HSE06 predicts that Rb<sub>2</sub>Na<sub>2</sub>Pb<sub>4</sub>SbAs<sub>3</sub> in No. 8 ((001) in-plane biaxial strain of +1%) has a cell volume per atom of 33.9 Å³/atom.
PBEsol predicts that CdTe in P42/mnm (+2.25% shear strain between [001] and [110]) has a hole effective mass (harmonic mean over directions) of 0.198 m_e, a strain energy of 0.500 meV atom⁻¹ and a shear stress τ of 0.238 GPa. In the lab, unstrained CdTe (zincblende, F-43m) shows a hole mass of 0.63 m_e (300 K).
HISS gives In<sub>2</sub>BiSe in No. 123 (remark: without LO-TO splitting) a highest Γ-point phonon frequency of 144 cm-1.
r²SCAN predicts that double perovskite IrLa₂O₆Zn has a maximum site-projected spin moment of 0.641 μB. In the lab, it shows an ordered moment of 0.87 μB (monoclinic double perovskite, for Ir, 1.8 K, neutron powder diffraction).
N12 predicts that Zr<sub>4</sub>FeNiBi<sub>2</sub> in No. 6 has a D(E) averaged from about 0.2 eV below to about 0.2 eV above E<sub>F</sub> of 0.784 states/eV per atom.
r²SCAN predicts that Cr<sub>4</sub>RhPt in No. 216 (remark: doubtful) has an average nearest-neighbor distance of 2.446 angstrom.
MACE-MPA-0 (machine-learned potential) predicts that NpH<sub>3</sub> in No. 164 ((0001) in-plane biaxial strain of +3.6%) (remark: doubtful) has a cell volume per atom of 10.6 Å³/atom.
r²SCAN predicts that In5N2As3 in Imm2 has a D(E) averaged from about 0.2 eV below to about 0.2 eV above E<sub>F</sub> of 0.033 states/eV per atom.
MS-B86bl gives MgLa<sub>2</sub>FeO<sub>6</sub> in No. 12 (4 GPa) a maximum site-projected spin moment of 1.723 μB.
r²SCAN predicts that Ti<sub>2</sub>CoIrGe<sub>2</sub> in No. 26 has an enthalpy of formation of -0.67 eV atom⁻¹.
N12 predicts that VB<sub>4</sub> in No. 71 has a min. optical phonon freq. at Γ (imag. as negative) of 414.9 cm-1.
PBEsol predicts that LiSc<sub>2</sub>CSn in No. 123 has a cell volume per atom of 17.0 Å³/atom.
HLE16 predicts that CS2 in Cmce (-2.4% biaxial strain in the (001) plane, other dimensions held) has a median photon energy of the optical transitions of 4.304 eV.
r²SCAN gives Sr<sub>2</sub>CuPd<sub>3</sub>P<sub>4</sub> in No. 115 a calculated band gap E<sub>g</sub> of 0.00 eV.
r2SCAN+rVV10 predicts that CoCl3 in C2/m has a median photon energy of the optical transitions of 4.059 eV.
r²SCAN gives TaW<sub>5</sub>Mo in No. 42 an enthalpy of formation of -0.03 eV atom⁻¹.
r²SCAN predicts that Zr<sub>2</sub>Ta<sub>3</sub>NbN<sub>2</sub> in No. 99 ((001) in-plane biaxial strain of -0.8%) has a D(E) averaged from about 0.2 eV below to about 0.2 eV above E<sub>F</sub> of 0.614 states/eV per atom, a strain energy of 1.974 meV atom⁻¹ and an average in-plane stress (tensile positive) of -2.628 GPa.
r2SCAN+rVV10 predicts that Mn3Si in Pm-3m has a calculated band gap E<sub>g</sub> of 0.00 eV. Measurements on Mn3Si (Fm-3m) find a band gap of 0 eV (metallic, no gap).
r2SCAN+rVV10 gives ScSiGeTaO<sub>8</sub> in No. 119 ((001) in-plane biaxial strain of +0.8%) a CBM effective mass of 2.15 m_e.
PET-OMAD-S+D3(BJ) (machine-learned potential) predicts that Y3Ga3In2N8 in P2/m has a min. optical phonon freq. at Γ (imag. as negative) of -138.4 cm-1.
BEEF-vdW gives fluorite-type PtAl2 in Fm-3m (+2% uniaxial strain along [111]) a cell volume per atom of 17.8 Å³/atom. Experiment gives unstrained PtAl2 (Fm-3m) a volume of 17.20 Å³/atom (diffraction).
PET-OMat-S (machine-learned potential) gives Sr<sub>2</sub>Pt<sub>3</sub>LiSb<sub>4</sub> in No. 115 a single-crystal elastic constant C44 of 11.31 GPa, a ν (Hill average) of 0.391, a v<sub>L</sub> (polycrystal) of 3.284 km s⁻¹, a transverse elastic wave velocity in the polycrystal of 1.387 km s⁻¹ and a Debye temperature from elastic constants of 161.9 K.
OFR2 predicts that AuZn<sub>5</sub> in No. 65 has a D(E) averaged from about 0.2 eV below to about 0.2 eV above E<sub>F</sub> of 0.266 states/eV per atom.
r²SCAN predicts that orthorhombic NiGe in Pnma has a D(E) averaged from about 0.2 eV below to about 0.2 eV above E<sub>F</sub> of 0.302 states/eV per atom.